DFT results

## InAl6P4Sb3 [Cm, No. 8]
HSE06 results
average nearest-neighbor distance around Al (CN = 4): 2.505 Å

## BaFeSeO6 [P312, No. 149]
r2SCAN+rVV10 results
remark: doubtful
CBM effective mass: 4.78 mₑ

## L12 AlCu3 [Pm-3m], at 3 GPa
SCAN results
average volume per atom: 11.7 Å3/atom

## Sr2CuN2 [I4/mmm]
r2SCAN results
density: 4.867 g/cc
average nearest-neighbor distance: 2.113 Å
lattice parameter along the a axis: 3.800 Å
unit-cell parameter c: 12.61 Å
average distance from the Sr site to its 5 nearest neighbors: 2.672 Å

## 27R-carborundum [R3m, No. 160], +1.6% isotropic strain within the (0001) plane
PBEsol results
average volume per atom: 10.6 Å3/atom
measured: unstrained SiC (27-layer polytype, R3m): volume = 10.34 Å³/atom (diffraction)

## HfZrSe3Te [P3m1, No. 156], biaxially strained by +2% in the (0001) plane, cell otherwise fixed
rVV10 results
DOS within ~0.2 eV of E_F: 0.167 states/eV per atom
E_strain: 7.292 meV/atom
direction-averaged in-plane stress σ_ip (positive for tension): 2.139 GPa

## LaCu2InO4 [P-3m1, No. 164], -3% isotropic strain within the (0001) plane
HISS+SOC results
average volume per atom: 15.2 Å3/atom

## Ta3W2Mo [P2/m, No. 10]
EAM (force field) results
frequency of the lowest Γ-point optical mode (negative values denote imaginary frequencies): 79.32 cm-1

## Zr2MgIn [I4/mmm]
MACE-MPA-0 (machine-learned potential) results
frequency of the lowest Γ-point optical mode (negative values denote imaginary frequencies): 110.0 cm-1

## TaAu [Cmmm]
PBEsol results
average volume per atom: 17.0 Å3/atom

## BaZnOPo [P63mc, No. 186]
PBEsol results
CBM effective mass: 0.10 mₑ

## Tl2Ga2S3Te [P3m1, No. 156], under 1 GPa pressure
rVV10 results
frequency of the lowest Γ-point optical mode (negative values denote imaginary frequencies): 18.66 cm-1

## Si6MoWCo4 [I4/mmm, No. 139]
PET-OMat-S (machine-learned potential) results
average volume per atom: 12.0 Å3/atom

## NbMoSSe3 [P3m1]
SOGGA results
remark: doubtful: it includes the strain energy of another functional's geometry
E_form: -0.86 eV per atom

## In2PSb [I-42d]
r2SCAN results
CBM effective mass: 0.03 mₑ

## Cs2KMoBr6 [Fm-3m, No. 225]
HSE06 results
density: 3.851 g/cc
average nearest-neighbor distance: 2.948 Å
lattice parameter along the a axis: 11.49 Å
average Br-site bond length (first coordination sphere): 2.598 Å